- perovskite neodymium scandate: HSE06, on the structure from r²SCAN, of the electrons alone, at long wavelengths birefringence at the HSE06 level 0.047, refractive index n (HSE06) 2.058 [lab value: NdScO3 (Pnma): refractive index = 2.15 (film, ellipsometry at 400 nm)]
- magnesium metaborate (C2/c): HSE06, on the structure from r²SCAN+rVV10, of the electrons alone, at long wavelengths birefringence at the HSE06 level 0.037, refractive index n (HSE06) 1.682 [lab value: MgB2O4 (phase not stated): refractive index = 1.605 (at 589 nm, least principal value)]
- NaLaMgWO6 (C2/m): HSE06, on the structure from r²SCAN, of the electrons alone, at long wavelengths birefringence at the HSE06 level 0.083, refractive index n (HSE06) 1.971
- Pb15TiO17 (Pmm2): HSE06, on the structure from r²SCAN+rVV10, of the electrons alone, at long wavelengths birefringence at the HSE06 level 0.112, refractive index n (HSE06) 2.408